Calculated properties

Q: What does DFT (PBEsol) give for Zr<sub>2</sub>VN<sub>3</sub> (zirconium vanadium nitride) in P-3m1 (remark: doubtful; without LO-TO splitting)?
A: The maximum zone-center phonon frequency (no LO-TO splitting) is 563 cm⁻¹.

Q: What does PET-OMat-S (machine-learned potential) give for a neutral W<sub>Se</sub> center in WMoS<sub>2</sub>Se<sub>2</sub> in P-6m2 (24-atom cell, from the pure elements) (remark: doubtful: it includes the strain energy of another functional's geometry)?
A: The E<sub>form</sub> is 5.23 eV.

Task: estimate the PET-MAD-S 1.6 (machine-learned potential) result for TaNbP4 in Cm (remark: without LO-TO splitting).
Answer: maximum zone-center phonon frequency (no LO-TO splitting) 399 cm⁻¹

Task: estimate the DFT (PBEsol) result for an Al<sub>Ge</sub> center (site 1 of 2) in R8 Ge (1 in 32).
Answer: DOS within ~0.4 eV of E<sub>F</sub> 0.156 states/eV per atom

Q: What does PET-MAD-S 1.6 (machine-learned potential) give for an In<sub>Cu</sub> center (7-fold site) in Cu<sub>3</sub>Se<sub>2</sub> (copper selenide) in Cm (1 in 18)?
A: The ΔE<sub>sub</sub> is -0.25 eV.

Task: estimate the PBE+D3(BJ) result for a neutral Zr<sub>i</sub> center in ZrSSe in P6<sub>3</sub>mc (24-atom cell) (remark: doubtful).
Answer: DOS within ~0.4 eV of E<sub>F</sub> 0.487 states/eV per atom

Task: estimate the DFT (PBE) result for the (110) surface of NaI in Fm-3m (6.8 Å film).
Answer: ionization potential (IP) 5.39 eV
Experiment gives NaI (Fm-3m) an ionisation energy of 7.26 eV (photoelectric threshold).

Q: What does LDA (VWN) give for a (11-20) film of NaBiS2 (about 8 Å thick ({110} on the underlying cubic axes))?
A: The calculated lowest direct band-gap energy E<sub>dir</sub> is 1.873 eV.

Q: What does DFT (PBE) give for MoV<sub>3</sub>O<sub>8</sub> (molybdenum vanadium oxide) in Cm?
A: The DOS within ~0.4 eV of E<sub>F</sub> is 0.420 states/eV per atom, the spin polarization around the Fermi energy is 67.97 % and the largest single-site spin moment (m<sub>max</sub>) is 1.156 μ_B.

Q: What does rev-vdW-DF2 give for a neutral Te<sub>i</sub> center in Mo<sub>4</sub>STe<sub>7</sub> in P3m1 (36-atom cell) (remark: doubtful: a label or description may not fit the structure that was computed)?
A: The maximum host-atom displacement is 1.744 Å.

Q: What does PBE+D3(BJ) give for a freestanding sheet of Hf<sub>2</sub>P<sub>3</sub>I<sub>3</sub> in Pm (2 layers) (remark: doubtful: the cells may differ in a second way, such as a distortion that only some of them made, so their differences needn't come from the stated change)?
A: The ⟨d<sub>NN</sub>⟩ is 2.630 Å and the avg. interlayer spacing is 9.135 Å.

Task: estimate the PBE+D3(BJ) result for a freestanding sheet of NbSe<sub>2</sub> (niobium selenide) in P6<sub>3</sub>/mmc (2 layers).
Answer: ⟨d<sub>NN</sub>⟩ 2.592 Å, vertical height h between the lowest and highest atoms 9.500 Å and avg. interlayer spacing 6.124 Å

Task: estimate the HSE06@PBE result for orthorhombic ZnSiN<sub>2</sub> (100) in Pna2<sub>1</sub> (7.9 Å film).
Answer: calculated lowest direct band-gap energy E<sub>dir</sub> 3.457 eV

Task: estimate the DFT (PBEsol) result for TaMoN<sub>2</sub> (tantalum molybdenum nitride) in P-3m1 (remark: doubtful: it includes the strain energy of another functional's geometry).
Answer: E<sub>form</sub> -0.91 eV atom⁻¹

Q: What does DFT (PBEsol) give for the Lu-Y-Os-Ag compound LuYOsAg in F-43m?
A: The minimum optical phonon frequency ω<sub>min</sub> at the Γ point (imaginary modes negative) is 96.00 cm⁻¹.

Q: What does DFT-LDA give for hcp Mg in P63/mmc?
A: The mean atomic volume is 22.3 Å³ per atom.
When it is measured, the volume is 23.79 Å³/atom (diffraction).

Q: What does DFT (PBE) give for the (110) surface of Sc4AlN5 in I4/mmm (4.5 Å film)?
A: The ⟨d<sub>NN</sub>⟩ is 2.079 Å, the film thickness (nucleus to nucleus) is 2.215 Å and the minimum distance between any two atoms is 1.951 Å.

Q: What does PBE+D3(BJ) give for a Zr<sub>Ta</sub> center in TaSnSe<sub>4</sub> (tantalum tin selenide) in P-3m1 (1 in 4) (remark: doubtful)?
A: The ΔE<sub>sub</sub> is -1.93 eV.

Q: What does rev-vdW-DF2 give for CoI<sub>2</sub> (cobalt iodide) in P-3m1?
A: The E<sub>form</sub> is -0.33 eV atom⁻¹.
Experiment gives it a formation enthalpy of -88.7 kJ/mol (298 K).

Task: estimate the PET-OMat-S (machine-learned potential) result for a neutral V<sub>In</sub> center (next to 4 P) in In<sub>3</sub>Ga<sub>2</sub>P<sub>3</sub>As<sub>2</sub> in Cm (30-atom cell, from the pure elements).
Answer: E<sub>form</sub> 3.74 eV

Q: What does DFT (PBE) give for the (010) surface of ZrTiSi<sub>4</sub> (zirconium titanium silicide) in Amm2 (5.4 Å film)?
A: The DOS within ~0.2 eV of E<sub>F</sub> is 0.769 states/eV per atom.

Task: estimate the DFT (PBE) result for Ga<sub>3</sub>PAsSb in P3m1.
Answer: DOS within ~0.4 eV of E<sub>F</sub> 0.037 states/eV per atom

Task: estimate the LAK result for CdSnO<sub>3</sub> (cadmium tin oxide) in C2/m (remark: doubtful: it includes the strain energy of another functional's geometry).
Answer: E<sub>form</sub> -1.68 eV atom⁻¹

Task: estimate the DFT (PBE) result for the (100) surface of Nb<sub>2</sub>S<sub>5</sub> (niobium sulfide) in C2 (19.5 Å film).
Answer: ionization potential (IP) 6.29 eV